First-principles data

Crystal & Space group & Case & Functional & Remark & Result & lab value \\
\hline
ordered CdS0.5Se0.5 & P-4m2 & - & PBEsol & - & average volume per atom 26 Å³/atom & - \\
La2TaNbO8 & C2 & -2.25% biaxial strain in the (100) plane & PBEsol & - & average volume per atom 13 Å³/atom & - \\
TiSiC2 & R3m & - & r2SCAN & - & average volume per atom 12 Å³/atom & - \\
Ni3B & Pnma & - & r2SCAN & - & lattice constant a 5.153 Å; b 6.556 Å; c 4.338 Å; density 8.470 g/cm3; average nearest-neighbor distance 2.009 Å; distance from boron to the closest atom in its first coordination shell 2.009 Å & a = 5.222, b = 6.617, c = 4.392 Å (polycrystal, 293 K, Guinier powder X-ray diffraction, on the paper's own axes), density 8.17 g/cm³ (298 K) \\
Sc2Si3N4O3 & P-42_1m & - & PBE & - & average volume per atom 11 Å³/atom & - \\
ordered Hf0.5Zr0.5O2 & P-4m2 & - & HSE06 & - & theoretical lowest direct band-gap energy E_dir 6.088 eV & - \\
Sn2Mo2N5F5 & Pm & +2.25% shear strain between [001] and [010] & PBEsol & doubtful: the cells may differ in a second way, such as a distortion that only some of them made, so their differences needn't come from the stated change & total energy per atom referenced to zero strain -19.71 meV/atom; σ_shear 0.465 GPa & - \\
cobalt monoselenide (CoSe) & P6_3mc & at 3 GPa & PBEsol & - & average volume per atom 16 Å³/atom & CoSe (P63/mmc) at ambient pressure: volume 15.12 Å³/atom (diffraction) \\
MgZn5Se3Te3 & P3m1 & - & r2SCAN+rVV10 & - & theoretical band gap 1.2 eV & - \\
Mo4S2Se3Te3 & P3m1 & - & MACE-MPA-0 (machine-learned potential) & doubtful: it includes the strain energy of another functional's geometry & E_form -0.5 eV atom⁻¹ & - \\
ScGe2SbTe5 & P3m1 & -1.5% biaxial strain in the (0001) plane & rev-vdW-DF2 & - & lattice constant a 4.151 Å; c 17.28 Å; density 6.117 g/cm3; average nearest-neighbor distance 2.915 Å; distance from tellurium to the closest atom in its first coordination shell 2.872 Å; largest Te–ligand distance in the first coordination shell 3.259 Å & - \\
BaNi2P2 & I4/mmm & on the lattice of BaIr2P2 & PBEsol & - & theoretical band gap 0.0 eV & unstrained BaNi2P2 (122 type, I4/mmm): band gap 0 eV (a metal, no gap) \\